C5H2F2N2O3 (P21/c): theory against experiment

Volume: calculated: r2SCAN+rVV10 10.49 Å³/atom | experiment: 11.48 Å³/atom (295 K, diffraction)